## tetragonal Cd1 Cs1 Sb1 (space group P4/nmm, No. 129)
HSEsol results
volume per atom: 35.4 A^3/atom

## hexagonal As1 Mn1 Ni1 (space group P6_3mc, No. 186)
r2SCAN results
volume per atom: 14.4 A^3/atom

## tetragonal Nd2 O2 Sn1 (space group I4/mmm, No. 139)
r2SCAN results
volume per atom: 22.6 A^3/atom

## trigonal Ca1 I6 Y2 (space group P312, No. 149)
r²SCAN+rVV10 results
volume per atom: 38.6 A^3/atom

## AgF2 (space group C2/m), no spin
r2SCAN results
volume per atom: 15.1 A^3/atom
observed: AgF2 (Pbca): volume 13.59 Å³/atom (diffraction)

## orthorhombic F3 Fe1 Ni1 O1 (space group Pmn2_1, No. 31)
r²SCAN+rVV10 results
volume per atom: 10.8 A^3/atom

## hexagonal Ni2 Si1 (space group P-62m, No. 189)
PBE results
volume per atom: 11.1 A^3/atom
observed: Ni2 Si1 (P63/mmc): volume 10.51 Å³/atom (diffraction)

## Ga2AlS3Cl3 (space group Pc)
PBE results
volume per atom: 28.8 A^3/atom